ordered Cd₀.₅Zn₀.₅S₀.₅Se₀.₅ [Pmm2]
functional: DFT (PBEsol)
a-axis length: 4.003 Å
b-axis lattice constant: 4.054 Å
lattice constant c: 5.787 Å
ρ: 5.107 g/cm3
mean nearest-neighbour distance: 2.420 Å
shortest center-to-vertex distance in the Zn coordination polyhedron: 2.357 Å

Al₂SnO₅ (aluminum tin oxide) [P-1], +0.8% biaxial strain in the (001) plane
functional: DFT (PBE)
a-axis length: 5.877 Å
b-axis lattice constant: 7.627 Å
lattice constant c: 8.436 Å
ρ: 4.726 g/cm3
mean nearest-neighbour distance: 1.904 Å
shortest center-to-vertex distance in the O coordination polyhedron: 1.866 Å

Ga2AlAs3 [Imm2], +1% biaxial strain in the (001) plane
functional: DFT (PBEsol)
a-axis length: 4.051 Å
b-axis lattice constant: 12.15 Å
lattice constant c: 5.611 Å
ρ: 4.705 g/cm3
mean nearest-neighbour distance: 2.461 Å
shortest center-to-vertex distance in the As coordination polyhedron: 2.460 Å

AuGaI4 [C2/m], at 3 GPa
functional: PBE+D3(BJ)
a-axis length: 13.21 Å
b-axis lattice constant: 3.978 Å
lattice constant c: 7.157 Å
ρ: 7.163 g/cm3
mean nearest-neighbour distance: 2.649 Å
average distance from the Ga site to its 6 nearest neighbors: 2.804 Å

Ti₃V₃C₂N₄ [C2/m]
functional: DFT (PBE)
a-axis length: 9.904 Å
b-axis lattice constant: 2.975 Å
lattice constant c: 8.378 Å
ρ: 5.580 g/cm3
mean nearest-neighbour distance: 2.041 Å
β (conventional cell): 114.8 deg

CaCd2P2 [P-3m1]
functional: DFT (PBEsol)
a-axis length: 4.252 Å
lattice constant c: 6.930 Å
ρ: 5.002 g/cm3
mean nearest-neighbour distance: 2.672 Å
shortest center-to-vertex distance in the Ca coordination polyhedron: 2.959 Å
longest center-to-vertex distance in the Ca coordination polyhedron: 2.959 Å
measured: a = 4.277, c = 7.031 Å (diffraction), density = 4.87 g/cm³ (CaAl2Si2 type, X-ray density, X-ray diffraction)

TlInSSe [P4/mmm], at 0.5 GPa
functional: DFT (PBE)
a-axis length: 4.153 Å
lattice constant c: 5.823 Å
ρ: 7.114 g/cm3
mean nearest-neighbour distance: 2.911 Å
shortest center-to-vertex distance in the Tl coordination polyhedron: 2.911 Å
longest center-to-vertex distance in the Tl coordination polyhedron: 2.937 Å

Rb4Si2GeCS2 [Cm], +0.8% uniaxial strain along [100]
functional: DFT (PBE)
a-axis length: 14.55 Å
b-axis lattice constant: 5.959 Å
lattice constant c: 7.408 Å
ρ: 3.111 g/cm3
mean nearest-neighbour distance: 2.566 Å
shortest center-to-vertex distance in the Si coordination polyhedron: 1.816 Å

ordered Ge₀.₁₂₅Si₀.₈₇₅ [R3m]
functional: DFT (LDA)
a-axis length: 3.845 Å
lattice constant c: 37.63 Å
ρ: 2.784 g/cm3
mean nearest-neighbour distance: 2.346 Å
shortest center-to-vertex distance in the Ge coordination polyhedron: 2.365 Å
longest center-to-vertex distance in the Ge coordination polyhedron: 2.385 Å

tetragonal tungsten disilicide, -0.5% biaxial strain in the (001) plane
functional: DFT (PBEsol)
a-axis length: 3.188 Å
lattice constant c: 7.835 Å
ρ: 10.01 g/cm3
mean nearest-neighbour distance: 2.599 Å
shortest center-to-vertex distance in the W coordination polyhedron: 2.601 Å
longest center-to-vertex distance in the W coordination polyhedron: 2.619 Å
measured: unstrained WSi2 (tetragonal, I4/mmm): a = 3.211 Å, density = 9.87 g/cm³ (theoretical density)

ordered Sn₀.₂₅Ge₀.₂₅Si₀.₅O₂ [Pm]
functional: DFT (PBE)
a-axis length: 4.409 Å
b-axis lattice constant: 2.888 Å
lattice constant c: 8.986 Å
ρ: 5.449 g/cm3
mean nearest-neighbour distance: 1.851 Å
β (conventional cell): 90.10 deg

PdGeO2 [R-3m], +1.2% biaxial strain in the (0001) plane
functional: DFT (PBEsol)
a-axis length: 3.015 Å
lattice constant c: 18.61 Å
ρ: 7.178 g/cm3
mean nearest-neighbour distance: 2.033 Å
shortest center-to-vertex distance in the Ge coordination polyhedron: 2.015 Å
longest center-to-vertex distance in the Ge coordination polyhedron: 2.015 Å